* SnHgPb3S5 [I4mm]: vdW-DF-cx volume per atom 25 Å3/atom
* zirconium silicon sulfide [P4/nmm], under biaxial strain of +2.4% in the (001) plane, other dimensions fixed: GGA-PBEsol mean nearest-neighbor separation 2.643 Å, shortest Si–neighbor distance in the first coordination shell 2.551 Å, longest Si–X distance (X = first-shell neighbor) 2.827 Å
* AlVTe4, sheet: GGA-PBEsol (remark: not the ground state) density of states within about 0.2 eV of the Fermi energy 0.573 states/eV per atom, DOS spin polarization near EF 47.10 %, highest spin magnetic moment among all atomic sites 0.951 μ_B
* BaAl2SnO6 [R32], at 7.5 GPa: MACE-MPA-0 (machine-learned potential) volume per atom 11 Å3/atom
* Ta2Ni [Fm-3m]: GGA-PBEsol density of states within about 0.2 eV of the Fermi energy 1.172 states/eV per atom
* NbZr3C4 [R-3m], under biaxial strain of +0.5% in the (0001) plane: PET-OMAD-S (machine-learned potential) energy relative to the unstrained structure 0.815 meV per atom, mean in-plane stress (negative in compression) 2.123 GPa
* antifluorite lithium telluride, at p = 0.5 GPa: PW91 electron band mass 0.36 m_e
* InMn3Ti3Sb [Amm2], under biaxial strain of +2.4% in the (001) plane, other dimensions fixed: GGA-PBEsol (remark: doubtful) density of states within about 0.2 eV of the Fermi energy 0.876 states/eV per atom, DOS spin polarization near EF -12.16 %, highest spin magnetic moment among all atomic sites 2.624 μ_B, energy relative to the unstrained structure 12.94 meV per atom, mean in-plane stress (negative in compression) 5.580 GPa
* Ti3ZrHf2N6 [Cm], under biaxial strain of +2% in the (001) plane, other dimensions fixed: GGA-PBEsol theoretical band gap Eg 0.0 eV
* GeBiSbTe4, atomically thin sheet, +2.4% equibiaxial in-plane strain: GGA-PBE mean nearest-neighbor separation 3.017 Å, thickness t measured between outermost atomic centres 11.03 Å, shortest Ge–neighbor distance in the first coordination shell 2.867 Å, longest Ge–X distance (X = first-shell neighbor) 2.889 Å
* HfZrAs4 [Pmn21], +1.5% biaxial strain in the (100) plane: DFT-LDA volume per atom 18 Å3/atom
* CrMoS4 [P-6m2], under biaxial strain of -1.2% in the (0001) plane: r2SCAN+rVV10 lowest Γ-point phonon frequency excluding acoustic modes (imaginary reported as negative) 33.23 1/cm
* ordered Mg0.25Zn0.75O [Amm2], +1.5% axial strain in the [001] direction: CHGNet 0.3.0 (machine-learned potential) volume per atom 13 Å3/atom
* WGeSi [P4/mmm]: SevenNet-l3i5 (machine-learned potential) enthalpy of formation -0.1 eV/atom
* Cs2RbTaO8 [I-42m]: MACE-MPA-0 (machine-learned potential) elastic constant C44 13.88 GPa
* CrVB7C [Pm], under biaxial strain of +1.5% in the (001) plane: GGA-PBEsol volume per atom 7 Å3/atom
* ordered Sc2Se1.5Te1.5 [C2]: PET-OMAD-S (machine-learned potential) lowest Γ-point phonon frequency excluding acoustic modes (imaginary reported as negative) 70.15 1/cm
* AuLa4LiO8 [Cmmm], +1.5% axial strain in the [001] direction: GGA-PBEsol volume per atom 15 Å3/atom; vs lab value: unstrained AuLa4LiO8 (Cmmm): volume = 14.80 Å³/atom (diffraction)
* ordered Ba0.5Sr0.5F2 [P4/mmm]: GW (G₀W₀@PBE) theoretical band gap Eg 9.4 eV
* CdSbSe3 [C2/m]: optB88-vdW volume per atom 29 Å3/atom
* GaIn3Li4Se8 [R3m]: GGA-PBE volume per atom 26 Å3/atom
* Pd3Ni3GeSi2 [P-6], -3% biaxial strain in the (0001) plane: WC volume per atom 12 Å3/atom
* Al4Au4HfBa [P4mm]: PET-OMat-S (machine-learned potential) bulk modulus 81 GPa
* InCd [R-3m]: PET-OMAD-S (machine-learned potential) relative energy vs. the Cmmm polymorph 14.27 meV per atom
* Ge6S3SeTe2 [C2/m]: rev-vdW-DF2 enthalpy of formation -0.3 eV/atom
* CoTi [Pm-3m], at p = 12 GPa: WC (remark: doubtful) magnetization M 0.2 Bohr magnetons per atom
* MgCN2 [R-3m]: optB88-vdW volume per atom 11 Å3/atom
* Co9HfTaTi [P4mm]: GGA-PBEsol calculated density 11.26 g/cm³, mean nearest-neighbor separation 2.502 Å, unit-cell edge length a 3.592 Å, unit-cell edge length c 10.72 Å, mean Hf-site bond distance (CN = 12) 2.574 Å
* Nb2MoCN2 [P-6m2]: MACE-MPA-0 (machine-learned potential) elastic constant C44 68.44 GPa, Poisson's ratio from the Hill-averaged bulk and shear moduli 0.353, polycrystalline P-wave velocity 7.538 km s⁻¹, polycrystalline transverse sound velocity 3.592 km s⁻¹, θD from the mean sound velocity 543.0 K
* PbPdS2 [Imma]: r²SCAN enthalpy of formation -0.5 eV/atom
* PdCo [P-6m2], +0.75% axial strain in the [0001] direction: GGA-PBEsol density of states within about 0.2 eV of the Fermi energy 1.030 states/eV per atom, average Fermi velocity 3.335 10⁵ m/s, DOS spin polarization near EF -73.81 %, highest spin magnetic moment among all atomic sites 1.926 μ_B, energy relative to the unstrained structure 0.693 meV per atom, σ_uniaxial (tensile > 0) 2.276 GPa; vs lab value: unstrained PdCo (phase not stated): ordered moment = 1.97 μB (for Co, neutron diffraction)
* AgSrOF [P4/nmm], at p = 2 GPa: GGA-PBE lowest Γ-point phonon frequency excluding acoustic modes (imaginary reported as negative) -161.1 1/cm